First-principles data

[HSE06] CaTiCu2Ge [I-4m2]: elastic modulus C33 = 118.7 GPa, elastic modulus C44 = 45.78 GPa, ν_VRH = 0.294, polycrystalline P-wave velocity = 5.056 km s⁻¹, transverse sound velocity vt of the polycrystalline aggregate = 2.731 km s⁻¹, Debye temperature from elastic constants = 347.0 K
[BEEF-vdW] BiSSbSeTe [Cm]: hole eff. mass (directional harmonic avg.) = 0.368 m_e
[r²SCAN] CoCu2Pd2 [P3m1], at 16 GPa: V/N = 13 Å^3/atom
[GGA-PBEsol] AlN2Y [P3m1], -3% uniaxial strain along [1-100]: strain energy = 5.367 meV atom⁻¹, uniaxial stress (+ tensile, − compressive) = -3.948 GPa
[SevenNet-l3i5 (machine-learned potential)] cubic indium nitride, -1.5% biaxial strain in the (110) plane: strain energy = 4.873 meV atom⁻¹, average of the two in-plane principal stresses (tension taken as positive) = -3.214 GPa
[GGA-PBEsol] Nb4Si4TaTi [P4/m], +1% biaxial strain in the (001) plane: calculated bandgap energy = 0.0 eV
[PET-MAD-S 1.6 (machine-learned potential)] ordered Cs2Se0.5S2.5 [Cm] (remark: without LO-TO splitting): highest optical phonon frequency at Γ = 445 1/cm
[HSE06] ordered Zn0.5Cd0.5Te [P3m1]: calculated minimum direct band gap = 0.305 eV
[r²SCAN] ordered Sn0.875Si0.125 [P-43m]: density of states within about 0.2 eV of the Fermi energy = 0.036 states/eV per atom
[SOGGA] Co2GaRu [Fm-3m]: V/N = 12 Å^3/atom
[MS1] Zn4La [I4/mmm]: V/N = 19 Å^3/atom [observed: Zn4La (Cmcm): volume = 20.01 Å³/atom (296 K, diffraction)]
[LDA] Ge2NiPtTi2 [P-4m2]: ΔH_mix relative to TiPtGe (F-43m) and TiNiGe (F-43m) = 21.23 meV atom⁻¹
[r²SCAN] CsBaBr3 [Pnma] (remark: without LO-TO splitting): highest optical phonon frequency at Γ = 146 1/cm
[LDA] Cd2Sn2AsSb3 [C2]: formation enthalpy = 0.0 eV/atom
[r²SCAN] ordered MgS0.25Te0.75 [Cm], +2% biaxial strain in the (001) plane, other dimensions held: ⟨dNN⟩ = 2.661 angstrom, shortest S–neighbor distance in the first coordination shell = 2.503 angstrom, longest S–X distance (X = first-shell neighbor) = 2.606 angstrom
[HSE06] BaCdNi2 [R-3m]: minimum optical phonon frequency ω_min at the Γ point (imaginary modes negative) = 50.91 1/cm